Cu₃PAs (space group P6̄m2, hexagonal) was studied in PBEsol, where its electronic DOS in a window of about ±0.2 eV centered on the Fermi energy equals 0.758 states/eV per atom. Ta₂O₅ (space group Cmmm, orthorhombic) (biaxially strained by +1% in the (001) plane, cell otherwise fixed) was studied in mBJ (remark: doubtful), where its harmonic mean of the directional hole effective masses equals 2.696 mₑ. Within r2SCAN, Li₂SbNbO₆ (space group R3̄, rhombohedral) is found to have an electron band mass of 0.76 mₑ. Within PBEsol, hexagonal ReB2 (space group P63/mmc) (+1% uniaxial strain along [1-100]) (remark: without LO-TO splitting) is found to have a highest phonon wavenumber at q = 0 (without LO–TO splitting) of 798 cm^-1. Within PET-OMat-S (machine-learned potential), Pb₅Ge₁₁ (space group P3m1, trigonal) is found to have a C44 of 19.60 GPa, a νH of 0.282, a polycrystalline longitudinal sound velocity of 3.329 km s⁻¹, a polycrystalline transverse sound velocity of 1.835 km s⁻¹ and a Debye temperature from elastic constants of 196.3 K. Within LDA, GeBiSbTe₄ (space group R3m, rhombohedral) is found to have an E_form of -0.15 eV/atom. ordered Ga₀.₅In₀.₅Sb (space group P3m1, trigonal) was studied in LDA, where its volume per atom equals 30.7 Å³ per atom. Within PET-OMat-S (machine-learned potential), 4H-Cu (space group P63/mmc) (+1.5% uniaxial strain along [11-20]) is found to have a lowest optical-branch frequency at the BZ center (negative for an imaginary mode) of 72.51 cm^-1. Within PBE, H-phase Ti₂CS (under 4 GPa pressure) is found to have a volume per atom of 12.2 Å³ per atom. In experiments on Ti2CS (P63/mmc) at ambient pressure, the volume is 12.49 Å³/atom (diffraction). Pb₅Cd₃O₈ (space group Imm2, orthorhombic) was studied in PBE+D3(BJ), where its electron band mass equals 0.47 mₑ. CrMnP2 (space group P-3m1) was studied in LDA, where its volume per atom equals 11.7 Å³ per atom. Pb₃Ba (space group R3̄m, rhombohedral) (sheared by +1.5% between the [0001] and [112̄0] axes) was studied in r2SCAN, where its electronic DOS in a window of about ±0.4 eV centered on the Fermi energy equals 0.479 states/eV per atom, its strain energy Es equals 0.449 meV atom⁻¹ and its τ_shear equals 0.280 GPa.